Computed values

Ag2Cd2GaAsTe6 in Cm, #8 | DFT-r2SCAN | volume: 32.3 Å³/atom
NaAgAl3Si in P4/nmm, #129 | DFT-r2SCAN | volume: 19.6 Å³/atom
Hg4Zn3Se2S5 in C2, #5 | DFT-r2SCAN | volume: 23.8 Å³/atom
CdZn2Ge3As2P4 in I-42d, #122 | DFT-r2SCAN | volume: 21.6 Å³/atom
RuAl2 in P6222, #180 | DFT-r2SCAN | volume: 13.8 Å³/atom
AlB2-type zirconium diboride in P6/mmm, #191 | DFT-r2SCAN | volume: 10.3 Å³/atom [experimental value: volume = 10.18 Å³/atom (diffraction)]
BaSr2Ge3O9 in P-1, #2 | DFT-HSE06 | volume: 15.6 Å³/atom
W2N3 in P63/mmc | r2SCAN+rVV10 | volume: 11.1 Å³/atom
HfTiMoC3 in P-3m1, #164 | DFT-r2SCAN | volume: 10.9 Å³/atom
HgBeSe2 in I-42d | DFT-HSE06 | volume: 22.3 Å³/atom
Nb5P3 in I4/mcm, #140 | DFT-PBEsol | volume: 14.9 Å³/atom
Ba3Mg6Bi5Sb in P-3m1, #164 | DFT-r2SCAN | volume: 34.0 Å³/atom
Pt3Te2 in R-3m | r2SCAN+D4 | volume: 22.0 Å³/atom
Cu3MoO6 in Pa-3, #205 | r2SCAN+U | volume: 11.7 Å³/atom
Sn2SbO6 in P42/mnm | DFT-r2SCAN | volume: 12.6 Å³/atom
MgTlSb in P4/nmm, #129 | r2SCAN+rVV10 | volume: 29.0 Å³/atom
Ba3LaLu2ScO9 in R3 | DFT-r2SCAN | volume: 16.5 Å³/atom
Ba2PtTiO6 in Fm-3m, #225 | DFT-r2SCAN | volume: 12.9 Å³/atom
molybdenum trioxide in Ima2, #46 | r2SCAN+U | volume: 13.8 Å³/atom [experimental value: MoO3 (Pnma): volume = 12.68 Å³/atom (293 K, diffraction)]
CaCu3O4 in Pm-3n, #223 | r2SCAN+U | volume: 10.7 Å³/atom
ZnBe13S15 in Cm, #8 | DFT-r2SCAN | volume: 14.9 Å³/atom
Ni2OsIr2 in C2/m, #12 | DFT-r2SCAN | volume: 12.8 Å³/atom
Hf5Te4 in I4/m, #87 | DFT-r2SCAN | volume: 24.2 Å³/atom
Fe7Ni3 in C2/m | DFT-r2SCAN | volume: 11.5 Å³/atom
La3Sb5Te12 in R3m, #160 | optB86b-vdW | volume: 34.6 Å³/atom
BeAlAsTe in Pmn21, #31 | DFT-r2SCAN | volume: 22.8 Å³/atom
SrCaZn2O2Te2 in P3m1 | DFT-r2SCAN | volume: 22.4 Å³/atom
YAH (yttrium orthoaluminate) | DFT-r2SCAN | volume: 11.8 Å³/atom [experimental value: volume = 12.34 Å³/atom (diffraction)]
indium antimonate in P21/c, #14 | DFT-r2SCAN | volume: 12.2 Å³/atom
Cu3Ta7O19 in P63/m, #176 | r2SCAN+U | volume: 11.7 Å³/atom
FeIr in P4/mmm | DFT-r2SCAN | volume: 13.3 Å³/atom
Pd4Cu3H3 in I4mm, #107 | r2SCAN+rVV10 | volume: 10.0 Å³/atom